According to r2SCAN+rVV10 shifted to the HSE06 gap, CsMg4SbAs2 (P4/mmm, #123) has an index of refraction at 589 nm for light polarized perpendicular to the c-axis of 3.03 and a RI at 589 nm (along c) of 3.08. According to r2SCAN+U+rVV10 shifted to the HSE06 gap, Tl2VBr4Cl2 (C2/m) has a principal refractive index at 589 nm (44° from a) of 2.74, an index of refraction at 21° to the b-axis for a wavelength of 589 nm of 2.87 and a refractive index at 589 nm at 42° to the c axis of 3.26. At the r2SCAN shifted to the HSE06 gap level, Ag2Sc2US6 (C2/m, #12) shows a refractive index at 589 nm at 18° to the c axis of 2.48, a principal refractive index at 589 nm (16° from a) of 2.64 and an index of refraction at 6° to the b-axis for a wavelength of 589 nm of 2.66. At the r2SCAN shifted to the HSE06 gap level, CaSnO3 (C2/c, #15) shows a refractive index nb at 589 nm of 1.94, a refractive index at 589 nm at 31° to the c axis of 1.95 and a principal refractive index at 589 nm (50° from a) of 1.96. According to r2SCAN shifted to the HSE06 gap, Na3Cr2SbS6 (C2/m, #12) has a RI at 589 nm (close to the ab-plane normal) of 2.55, a principal refractive index at 589 nm (8° from a) of 2.84 and a refractive index nb at 589 nm of 2.86. At the r2SCAN shifted to the HSE06 gap level, ZnO (Pnma, #62) shows a refractive index along the a axis at 589 nm of 2.04, a refractive index nb at 589 nm of 2.04 and a RI at 589 nm (along c) of 1.98. When ZnO (wurtzite, P63mc) is measured, the refractive index is 2 (in the basal plane, wavelength within 546-633 nm) and the refractive index is 2.01 (single crystal, at 600 nm, along c). According to r2SCAN shifted to the HSE06 gap + SOC, Na4CaU3N8 (R-3m, #166) has an index of refraction at 589 nm for light polarized perpendicular to the c-axis of 3.00 and a RI at 589 nm (along c) of 2.31. According to r2SCAN+rVV10 shifted to the HSE06 gap, Na3Tb2DyTe6 (C2/m) has an index of refraction at 589 nm for light polarized perpendicular to the ab-plane of 2.74, a refractive index along the a axis at 589 nm of 3.06 and a refractive index nb at 589 nm of 3.06. According to r2SCAN+rVV10 shifted to the HSE06 gap, AuSe4S2Br2 (P-1, #2) has a refractive index n for 589 nm light polarised nearly normal to the b–c plane of 2.72, an index of refraction at 34° to the b-axis for a wavelength of 589 nm of 3.20 and a refractive index at 589 nm at 12° to the c axis of 3.58. At the r2SCAN+rVV10 shifted to the HSE06 gap level, CdSb (Pbca) shows a refractive index along the a axis at 589 nm of 7.12, a refractive index nb at 589 nm of 5.05 and a RI at 589 nm (along c) of 4.82. Measurements on CdSb (Pbca) find a refractive index of 4.7 (single crystal, along a, polarised mid-infrared interference fringes) and a refractive index of 4.56 (single crystal, along c, polarised mid-infrared interference fringes). At the r2SCAN shifted to the HSE06 gap level, SmPtF7 (P2_1/c, #14) shows a refractive index nb at 589 nm of 1.63, a RI at 589 nm (close to the ab-plane normal) of 1.63 and a principal refractive index at 589 nm (5° from a) of 1.64. At the r2SCAN shifted to the HSE06 gap level, CsY(CO3)2 (C2/c, #15) shows a refractive index at 589 nm at 19° to the c axis of 1.63, a refractive index nb at 589 nm of 1.69 and a principal refractive index at 589 nm (40° from a) of 1.73. According to r2SCAN shifted to the HSE06 gap, Al2Se3 (Cc, #9) has a principal refractive index at 589 nm (20° from a) of 2.44, a refractive index nb at 589 nm of 2.46 and a refractive index at 589 nm at 51° to the c axis of 2.48. At the r2SCAN+rVV10 shifted to the HSE06 gap level, C11H22N2S4 (P2_1, #4) shows a principal refractive index at 589 nm (9° from a) of 1.67, a RI at 589 nm (close to the ab-plane normal) of 1.88 and a refractive index nb at 589 nm of 1.93. At the r2SCAN shifted to the HSE06 gap level, In2SnMoO8 (Cmmm, #65) shows a refractive index along the a axis at 589 nm of 2.41, a refractive index nb at 589 nm of 2.23 and a RI at 589 nm (along c) of 2.52. At the r2SCAN shifted to the HSE06 gap level, AgIn(SO4)2 (C2/m, #12) shows a refractive index nb at 589 nm of 1.67, a principal refractive index at 589 nm (29° from a) of 1.67 and a refractive index at 589 nm at 29° to the c axis of 1.70. At the r2SCAN+rVV10 shifted to the HSE06 gap level, Ca3CdBr8 (R-3m, #166) shows an index of refraction at 589 nm for light polarized perpendicular to the c-axis of 1.88 and a RI at 589 nm (along c) of 1.85. According to r2SCAN shifted to the HSE06 gap, NaLiZrSe3 (P2_1/m, #11) has a principal refractive index at 589 nm (39° from a) of 2.68, a refractive index at 589 nm at 49° to the c axis of 2.91 and a refractive index nb at 589 nm of 3.74. At the r2SCAN shifted to the HSE06 gap level, KAuH3 (I4/mmm, #139) shows an index of refraction at 589 nm for light polarized perpendicular to the c-axis of 3.00 and a RI at 589 nm (along c) of 2.29. According to r2SCAN shifted to the HSE06 gap, Ba3CaPa2O9 (P-3m1) has an index of refraction at 589 nm for light polarized perpendicular to the c-axis of 1.95 and a RI at 589 nm (along c) of 1.96. At the r2SCAN+rVV10 shifted to the HSE06 gap level, In2Ta3Cl9 (C2/m, #12) shows a principal refractive index at 589 nm (46° from a) of 2.49, a refractive index nb at 589 nm of 3.04 and a refractive index at 589 nm at 18° to the c axis of 3.14. At the r2SCAN+rVV10 shifted to the HSE06 gap level, Rb3Ac2BiSe6 (C2/m, #12) shows an index of refraction at 589 nm for light polarized perpendicular to the ab-plane of 2.44, a refractive index nb at 589 nm of 2.62 and a refractive index along the a axis at 589 nm of 2.62. At the r2SCAN shifted to the HSE06 gap level, CdThV2O8 (I-4m2) shows an index of refraction at 589 nm for light polarized perpendicular to the c-axis of 2.07 and a RI at 589 nm (along c) of 2.23. According to r2SCAN shifted to the HSE06 gap, PbMgCd2F8 (P2/m, #10) has a principal refractive index at 589 nm (40° from a) of 1.60, a refractive index at 589 nm at 39° to the c axis of 1.61 and a refractive index nb at 589 nm of 1.63.